Computed values

formula & space group & system & observed & method & remark & result \\
\hline
CoPdNi & P3m1 & (11-20) surface, 7.8 Å film & - & DFT-r2SCAN & doubtful: it includes the strain energy of another functional's geometry & surface energy 1.84 J/m² \\
BPS$_{4}$ & I-4 & - & BPS4 (I222): volume = 22.15 Å³/atom (diffraction) & DFT-r2SCAN & - & volume 19.1 Å³ per atom \\
C & R-3m & two-dimensional (2D) nanosheet, 4 layers thick & C (graphene, P63/mmc): work function = 4.34 eV (monolayer, film) & DFT-r2SCAN & doubtful & work function 4.33 eV \\
Sc$_{2}$InAl$_{3}$Mg$_{3}$O$_{12}$ & Cm & - & - & DFT-PBEsol & - & electron effective mass 0.40 electron masses \\
MoVS$_{3}$Te & Pm & two-dimensional (2D) nanosheet, 1 layer thick & - & PBE+D3(BJ) & - & mean distance to the nearest neighbour 2.417 Å; height between the outermost atoms 3.421 Å; lattice constant a 3.243 Å; lattice constant b 5.594 Å \\
(100)-oriented AgAl$_{3}$ surface & C2/m & t$_{film}$ = 4.8 Å & - & PET-OMat-S (machine-learned potential) & - & surface energy 0.63 J/m² \\
AlBN2 & P3m1 & (11-20) surface, 8.6 Å film & - & DFT-PBEsol & - & calculated band gap 2.70 eV \\
GeSi4C & Imm2 & (010) surface, 7.3 Å film & - & MS2 & doubtful: it includes the strain energy of another functional's geometry & surface energy 1.51 J/m² \\